At the r2SCAN+rVV10 level, stannite Cu2HgSnSe4 (I-42m) shows a volume per atom of 24.3 Å^3/atom. Experimentally, it has a volume of 24.25 Å³/atom (diffraction).